* LaTiTaO6 (P312): r²SCAN volume 14 Å³ per atom
* Be(OH)F (Pmn21): r²SCAN volume 8 Å³ per atom
* Na2Si3O7 (Cmc21): r2SCAN+rVV10 volume 14 Å³ per atom
* Li2PtH (R-3m): r²SCAN volume 11 Å³ per atom
* Cs2Au2BrCl5 (I4mm): r2SCAN+rVV10 volume 30 Å³ per atom
* CsBiSb (C2/m): r2SCAN+rVV10 volume 45 Å³ per atom
* Ta2C (Pnnm): GGA-PBE volume 14 Å³ per atom [observed: Ta2C (P-3m1): volume 13.77 Å³/atom (293 K, diffraction)]
* Cs2Pb2O3 (I213): r2SCAN+rVV10 volume 26 Å³ per atom